At the SevenNet-0 (machine-learned potential) level, HfZrSiGeO8 [I-4m2] shows a polycrystalline shear modulus in the Voigt-Reuss-Hill approximation of 85.73 GPa, a Hill-averaged Young's modulus of 225.0 GPa, an elastic constant C11 of 356.5 GPa, an elastic constant C12 of 78.79 GPa, an elastic constant C13 of 131.8 GPa and an elastic constant C33 of 419.9 GPa.
At the MACE-MPA-0 (machine-learned potential) level, Sn2Ge3Si3 [Cm] shows a polycrystalline shear modulus in the Voigt-Reuss-Hill approximation of 29.33 GPa, a Hill-averaged Young's modulus of 76.48 GPa, a ν_VRH of 0.304, a Vickers hardness (empirical model) of 4.429 GPa, a vL (polycrystal) of 4.793 km/s and a polycrystalline shear wave velocity of 2.545 km/s.
At the PBE level, Mg₃ZnO₄ [Cmmm, No. 65] shows a polycrystalline shear modulus in the Voigt-Reuss-Hill approximation of 98.75 GPa, a Hill-averaged Young's modulus of 244.5 GPa, a relative energy vs. the P3m1 polymorph of -31.75 meV atom⁻¹, a ν_VRH of 0.238 and a vL (polycrystal) of 8.159 km/s.
At the rev-vdW-DF2 level, WMoS2Se2 [P3m1] shows a polycrystalline shear modulus in the Voigt-Reuss-Hill approximation of 39.72 GPa, a Hill-averaged Young's modulus of 95.96 GPa, an elastic constant C11 of 208.2 GPa, an elastic constant C12 of 46.50 GPa and an elastic constant C13 of 11.45 GPa.
According to PBE, In₃GaP₄ [P4̄3m, No. 215] has a polycrystalline shear modulus in the Voigt-Reuss-Hill approximation of 34.89 GPa, a Hill-averaged Young's modulus of 88.36 GPa, an elastic constant C11 of 94.29 GPa, an elastic constant C12 of 47.40 GPa and an elastic constant C44 of 45.54 GPa.
According to MACE-MPA-0 (machine-learned potential), Cs₃NbO₈ [I4̄2m, No. 121] has a polycrystalline shear modulus in the Voigt-Reuss-Hill approximation of 12.36 GPa, a Hill-averaged Young's modulus of 32.76 GPa, an elastic constant C11 of 58.54 GPa, an elastic constant C12 of 20.74 GPa, an elastic constant C13 of 17.93 GPa and an elastic constant C33 of 52.19 GPa.
At the PET-OMat-S (machine-learned potential) level, Mg (magnesium) [Fm3̄m, No. 225] shows a polycrystalline shear modulus in the Voigt-Reuss-Hill approximation of 12.10 GPa, a Hill-averaged Young's modulus of 31.65 GPa, a relative energy vs. the R3̄m polymorph of 7.97 meV atom⁻¹, a ν_VRH of 0.308, a vL (polycrystal) of 4.972 km/s and a polycrystalline shear wave velocity of 2.617 km/s. As measured, Mg (P63/mmc) has a Poisson's ratio of 0.29 (polycrystal, 295 K) and a transverse speed of sound of 3090 m/s, or 3.09 km/s. As measured, Mg (hcp, P63/mmc) has a shear modulus of 17.3 GPa (polycrystal) and a Young's modulus of 45 GPa (298 K). As measured, Mg (phase not stated) has a longitudinal speed of sound of 5.77 km/s (polycrystal, drawn and annealed).
According to r2SCAN, SiGe [Cm, No. 8] has a polycrystalline shear modulus in the Voigt-Reuss-Hill approximation of 63.17 GPa, a Hill-averaged Young's modulus of 152.3 GPa, a ν_VRH of 0.205, a Vickers hardness (empirical model) of 9.539 GPa and a vL (polycrystal) of 6.605 km/s.
According to PET-MAD-S 1.6 (machine-learned potential), SiZr₅N₆ [C2/m, No. 12] has a polycrystalline shear modulus in the Voigt-Reuss-Hill approximation of 132.9 GPa, a Hill-averaged Young's modulus of 330.4 GPa, a ν_VRH of 0.243, a vL (polycrystal) of 7.556 km/s, a polycrystalline shear wave velocity of 4.400 km/s and a ΘD (elastic) of 644.6 K.
According to EAM (force field), Fe₂PtPd [I4/mmm, No. 139] has a polycrystalline shear modulus in the Voigt-Reuss-Hill approximation of 55.79 GPa, a Hill-averaged Young's modulus of 152.8 GPa, an elastic constant C11 of 256.5 GPa, an elastic constant C12 of 172.2 GPa, an elastic constant C13 of 179.1 GPa and an elastic constant C33 of 201.4 GPa.
At the PET-OMat-S (machine-learned potential) level, Sn₂SSe [R3̄m, No. 166] shows a polycrystalline shear modulus in the Voigt-Reuss-Hill approximation of 22.76 GPa, a Hill-averaged Young's modulus of 59.37 GPa, an elastic constant C11 of 81.30 GPa, an elastic constant C12 of 29.23 GPa, an elastic constant C13 of 42.55 GPa and an elastic constant C33 of 64.26 GPa.
According to PET-MAD-S 1.6 (machine-learned potential), HfWTi₂Si₄ [Pm, No. 6] has a polycrystalline shear modulus in the Voigt-Reuss-Hill approximation of 95.72 GPa and a Hill-averaged Young's modulus of 240.3 GPa.
According to PBE, In2GaAlO4 [P-3m1] (remark: doubtful) has a polycrystalline shear modulus in the Voigt-Reuss-Hill approximation of 75.50 GPa, a Hill-averaged Young's modulus of 191.2 GPa, an elastic constant C11 of 258.1 GPa, an elastic constant C12 of 85.99 GPa, an elastic constant C13 of 43.03 GPa and an elastic constant C33 of 372.2 GPa.
At the PBE level, Tl₂TiF₆ [P3̄m1, No. 164] shows a polycrystalline shear modulus in the Voigt-Reuss-Hill approximation of 4.97 GPa, a Hill-averaged Young's modulus of 13.90 GPa, an elastic constant C11 of 38.92 GPa, an elastic constant C12 of 23.30 GPa and an elastic constant C13 of 14.42 GPa.
According to PET-OMat-S (machine-learned potential), CrFePt₂ [P4/mmm, No. 123] has a polycrystalline shear modulus in the Voigt-Reuss-Hill approximation of 138.6 GPa, a Hill-averaged Young's modulus of 324.8 GPa, an elastic constant C11 of 270.2 GPa, an elastic constant C12 of 72.72 GPa, an elastic constant C13 of 118.1 GPa and an elastic constant C33 of 354.2 GPa.
At the MACE-MPA-0 (machine-learned potential) level, BaSrTa2O6 [Amm2] shows a polycrystalline shear modulus in the Voigt-Reuss-Hill approximation of 53.63 GPa, a Hill-averaged Young's modulus of 140.1 GPa, a ν_VRH of 0.307, a vL (polycrystal) of 4.850 km/s, a polycrystalline shear wave velocity of 2.562 km/s and a ΘD (elastic) of 354.8 K.
According to PBE, ScH2F [P4/mmm] (on the lattice of InH2F) has a polycrystalline shear modulus in the Voigt-Reuss-Hill approximation of 21.59 GPa, a Hill-averaged Young's modulus of 56.07 GPa, an elastic constant C11 of 131.7 GPa, an elastic constant C12 of 6.91 GPa and an elastic constant C13 of 1.69 GPa.
At the Stillinger-Weber (force field) level, CdS (cadmium sulfide) [P6₃mc, No. 186] (in the CdSe lattice) shows a polycrystalline shear modulus in the Voigt-Reuss-Hill approximation of 36.07 GPa, a Hill-averaged Young's modulus of 85.23 GPa, an elastic constant C11 of 94.58 GPa, an elastic constant C12 of 21.65 GPa, an elastic constant C13 of 17.59 GPa and an elastic constant C33 of 98.62 GPa. Experiment gives unstrained CdS (P63mc) a Young's modulus of 45 GPa, a C11 of 90.7 GPa and a C33 of 94.8 GPa (single crystal, 298 K). Experiment gives unstrained CdS (hexagonal, P63mc) a shear modulus of 15 GPa (293 K, polycrystal average from single-crystal data), a C12 of 52.08 GPa (single crystal, 298 K) and a C13 of 46.2 GPa (single crystal).
According to SevenNet-0+D3(BJ) (machine-learned potential), Mg4Si3GeN8 [P1] has a polycrystalline shear modulus in the Voigt-Reuss-Hill approximation of 88.67 GPa, a Hill-averaged Young's modulus of 227.5 GPa, a ν_VRH of 0.283, a vL (polycrystal) of 9.150 km/s, a polycrystalline shear wave velocity of 5.036 km/s and a ΘD (elastic) of 754.4 K.
According to r2SCAN, t-selenium has a polycrystalline shear modulus in the Voigt-Reuss-Hill approximation of 7.74 GPa, a Hill-averaged Young's modulus of 19.66 GPa, an elastic constant C11 of 13.49 GPa, an elastic constant C12 of 5.41 GPa and an elastic constant C13 of 13.83 GPa. As measured, it has a shear modulus of 9 GPa, a Young's modulus of 24 GPa, a C11 of 18.7 GPa (hexagonal, single crystal, 300 K), a C12 of 7.3 GPa (trigonal, single crystal, 298 K) and a C13 of 26.2 GPa (hexagonal, single crystal, 300 K).
According to GFN1-xTB (tight binding), Sn₂Ge₅Si₅ [P1, No. 1] has a polycrystalline shear modulus in the Voigt-Reuss-Hill approximation of 33.34 GPa, a Hill-averaged Young's modulus of 86.45 GPa, a ν_VRH of 0.296, a Vickers hardness (empirical model) of 5.035 GPa, a vL (polycrystal) of 5.230 km/s and a polycrystalline shear wave velocity of 2.813 km/s.
According to rigid-ion Morse (force field), SnSiO₄ [Pmma, No. 51] has a polycrystalline shear modulus in the Voigt-Reuss-Hill approximation of 22.04 GPa, a Hill-averaged Young's modulus of 61.49 GPa, a ν_VRH of 0.395, a vL (polycrystal) of 6.971 km/s, a polycrystalline shear wave velocity of 2.909 km/s and a ΘD (elastic) of 347.6 K.
According to PET-OMat-S (machine-learned potential), CoNbSi₂ [Pmmm, No. 47] has a polycrystalline shear modulus in the Voigt-Reuss-Hill approximation of 49.52 GPa, a Hill-averaged Young's modulus of 135.8 GPa, a ν_VRH of 0.371, a vL (polycrystal) of 6.113 km/s, a polycrystalline shear wave velocity of 2.770 km/s and a ΘD (elastic) of 391.6 K.
According to PBEsol, La₂O₃ (lanthanum oxide) [P4̄m2, No. 115] has a polycrystalline shear modulus in the Voigt-Reuss-Hill approximation of 38.94 GPa, a Hill-averaged Young's modulus of 103.1 GPa, an elastic constant C11 of 168.9 GPa, an elastic constant C12 of 76.32 GPa and an elastic constant C13 of 56.59 GPa.
According to PET-MAD-S 1.6 (machine-learned potential), CsRbI8 [Pc] has a polycrystalline shear modulus in the Voigt-Reuss-Hill approximation of 3.59 GPa, a Hill-averaged Young's modulus of 9.23 GPa, a ν_VRH of 0.284, a vL (polycrystal) of 1.657 km/s, a polycrystalline shear wave velocity of 0.910 km/s and a ΘD (elastic) of 83.57 K.
According to PET-OMat-S (machine-learned potential), GeC (germanium carbide) [R3̄m, No. 166] (in the SiC lattice) has a polycrystalline shear modulus in the Voigt-Reuss-Hill approximation of 171.6 GPa, a Hill-averaged Young's modulus of 411.7 GPa, an elastic constant C11 of 515.7 GPa, an elastic constant C12 of 166.2 GPa, an elastic constant C13 of 12.10 GPa and an elastic constant C33 of 646.0 GPa.
According to MACE-MPA-0 (machine-learned potential), GeV₄C₄Sn [Imm2, No. 44] has a polycrystalline shear modulus in the Voigt-Reuss-Hill approximation of 20.59 GPa and a Hill-averaged Young's modulus of 58.60 GPa.
According to PET-OMat-S (machine-learned potential), InAl2As3 [P3m1] has a polycrystalline shear modulus in the Voigt-Reuss-Hill approximation of 33.43 GPa, a Hill-averaged Young's modulus of 84.46 GPa, an elastic constant C11 of 108.8 GPa, an elastic constant C12 of 36.92 GPa, an elastic constant C13 of 30.57 GPa and an elastic constant C33 of 121.2 GPa.
According to MACE-MPA-0+D3(BJ) (machine-learned potential), OsAs2 [Pnnm] (on the lattice of FeAs2) has a polycrystalline shear modulus in the Voigt-Reuss-Hill approximation of 159.6 GPa, a Hill-averaged Young's modulus of 421.2 GPa, a ν_VRH of 0.320, a vL (polycrystal) of 6.780 km/s, a polycrystalline shear wave velocity of 3.490 km/s and a ΘD (elastic) of 478.6 K.
According to PET-OMAD-S (machine-learned potential), TiAgSi2 [P4/nmm] has a polycrystalline shear modulus in the Voigt-Reuss-Hill approximation of 64.03 GPa, a Hill-averaged Young's modulus of 164.7 GPa, an elastic constant C11 of 200.0 GPa, an elastic constant C12 of 143.3 GPa, an elastic constant C13 of 77.97 GPa and an elastic constant C33 of 177.9 GPa.
At the GFN1-xTB (tight binding) level, SnGe [P6₃mc, No. 186] shows a polycrystalline shear modulus in the Voigt-Reuss-Hill approximation of 23.13 GPa, a Hill-averaged Young's modulus of 62.02 GPa, a relative energy vs. the P3̄m1 polymorph of -68.90 meV atom⁻¹, a ν_VRH of 0.341, a Vickers hardness (empirical model) of 3.493 GPa and a vL (polycrystal) of 4.126 km/s.
According to GFN1-xTB (tight binding), Ru [Fm-3m] (at 4 GPa) has a polycrystalline shear modulus in the Voigt-Reuss-Hill approximation of 162.9 GPa, a Hill-averaged Young's modulus of 397.8 GPa and a relative enthalpy ΔH (vs. HCP) of 28.78 meV atom⁻¹. In experiments on Ru (P63/mmc) at ambient pressure, the shear modulus is 190.9 GPa (single crystal, 295 K) and the Young's modulus is 414 GPa (static).